Computed values

FeB-type TiSi (Pnma), (001) surface, 10.0 Å film
functional: PBE
calculated bandgap: 0.0 eV
measured: bulk TiSi (Pnma): band gap 0 eV (metallic, no gap)

CsKSiF6 (F-43m), (110) surface, 6.1 Å film
functional: PBEsol
calculated bandgap: 6.6 eV

CuPt-ordered InAlP$_2$ (R3m), (11-20)-oriented surface, 6.1-Å-thick slab
functional: HSE06@PBE
calculated bandgap: 1.3 eV
measured: In0.5Al0.5P (zincblende random alloy, F-43m): smallest direct gap 2.6 eV (film, low-temperature optical absorption)

Mg4ZnO5 (C2/m), (110) surface, 8.5 Å film
functional: PBEsol
calculated bandgap: 1.7 eV

Hg$_2$SSe (P3m1), (11-20)-oriented surface, 6.4-Å-thick slab
functional: PBE
calculated bandgap: 1.3 eV

chalcopyrite CuInSe2 (I-42d), (110) surface, 6.2 Å film
functional: AM05
calculated bandgap: 0.9 eV
measured: bulk CuInSe2 (chalcopyrite, I-42d): band gap 1.04 eV (300 K)

InGaP$_2$ (P3m1), (11-20)-oriented surface, 6.0-Å-thick slab
functional: HSE06@PBE
calculated bandgap: 1.7 eV
measured: bulk Ga0.5In0.5P (alloy, F-43m): band gap 1.9 eV (298 K, direct, random alloy (disordered Ga/In))

damiaoite (PtIn$_2$), (111)-oriented surface, 18.7-Å-thick slab
functional: revPBE
calculated bandgap: 0.0 eV

NaBiZr2O6 (C2/m)
functional: PBEsol+U
calculated bandgap: 3.3 eV

GeSi2N4 (R3m)
functional: PW91
calculated bandgap: 2.5 eV

FeTi$_2$S$_2$Se$_2$ (C2/m), (010)-oriented surface, 8.4-Å-thick slab
functional: PBEsol
remark: doubtful
calculated bandgap: 0.0 eV

Sb4Se3Te3 (C2/m), (010) surface, 6.2 Å film
functional: r2SCAN
calculated bandgap: 0.0 eV
measured: bulk Sb2Se1.5Te1.5 (alloy): optical gap 0.09 eV (optical properties)

Ta$_2$Se$_3$S (P3m1)
functional: PBE+D3(BJ)
calculated bandgap: 0.0 eV

zinc-blende CdTe
functional: HSE06
calculated bandgap: 1.7 eV
measured: band gap 1.44 eV (298 K)

BiScTe3 (Cm)
functional: HSE06
calculated bandgap: 0.9 eV

HfZr$_2$N$_3$ (Pmmn), (010)-oriented surface, 9.2-Å-thick slab
functional: r2SCAN
calculated bandgap: 0.0 eV